* NbTiSi₄ (F222, orthorhombic): PBEsol V/N 14.1 Å^3/atom
* Cd10SeSTe8 (Pm): PET-OMAD-S (machine-learned potential) V/N 32.6 Å^3/atom
* Ti₂SiGe₃ (P2/c, monoclinic): PET-MAD-S 1.6 (machine-learned potential) V/N 15.4 Å^3/atom
* In2NP (P3m1): PBEsol V/N 20.1 Å^3/atom
* AlIn₂P₂As (Cm, monoclinic): r2SCAN V/N 24.6 Å^3/atom
* Pd₆Pt₂SiGe₇ (Cm, monoclinic): PET-OMat-S (machine-learned potential) V/N 16.5 Å^3/atom
* W₄Nb (I4/mmm, tetragonal): MACE-MPA-0 (machine-learned potential) V/N 16.4 Å^3/atom
* rutile hafnium dioxide: SevenNet-0 (machine-learned potential) V/N 12.7 Å^3/atom; vs expt.: HfO2 (P21/c): volume 11.53 Å³/atom (diffraction)
* InAlK₂Te₄ (I4̄2m, tetragonal): PET-OMat-S+D3(BJ) (machine-learned potential) V/N 32.3 Å^3/atom
* W₂InCuO₈ (C2/c, monoclinic): PET-OMAD-S (machine-learned potential) V/N 11.5 Å^3/atom; vs expt.: volume 11.68 Å³/atom (diffraction)
* GaZr₂ (I4/mcm, tetragonal): PET-OMAD-S (machine-learned potential) V/N 19.7 Å^3/atom; vs expt.: volume 20.39 Å³/atom (diffraction)
* NbTaSe₈I (I422, tetragonal): MACE-MPA-0 (machine-learned potential) V/N 28.7 Å^3/atom
* NiPtTi₂Si₂ (Pmn2₁, orthorhombic): PET-OMat-S (machine-learned potential) V/N 14.1 Å^3/atom
* Li₃Cl₂Br (Immm, orthorhombic): PET-MAD-S 1.6 (machine-learned potential) V/N 18.0 Å^3/atom
* HgCdSeTe (R3m, rhombohedral): SevenNet-0 (machine-learned potential) V/N 33.4 Å^3/atom
* YAlO3 (R-3c): PET-MAD-S 1.6+D3(BJ) (machine-learned potential) V/N 10.0 Å^3/atom; vs expt.: YAlO3 (P63/mmc): volume 12.34 Å³/atom (diffraction)
* Ti3TlN (Pm-3m): LAK V/N 15.3 Å^3/atom
* zinc-blende boron nitride: r2SCAN+D3(BJ) V/N 5.9 Å^3/atom; vs expt.: volume 5.91 Å³/atom (diffraction)
* TiZrN₂ (C2/m, monoclinic): SevenNet-l3i5 (machine-learned potential) V/N 11.0 Å^3/atom
* AgIr (P6̄m2, hexagonal): PBE V/N 15.9 Å^3/atom
* TiMoS4 (Cm): r2SCAN+D3(BJ) V/N 18.3 Å^3/atom
* Re₂SbS₂ (P2₁/m, monoclinic): PBEsol V/N 18.0 Å^3/atom
* Sc (Fm-3m): PBEsol V/N 23.6 Å^3/atom; vs expt.: volume 23.41 Å³/atom (diffraction)
* WVLi₂O₄ (P1̄, triclinic): r2SCAN V/N 8.6 Å^3/atom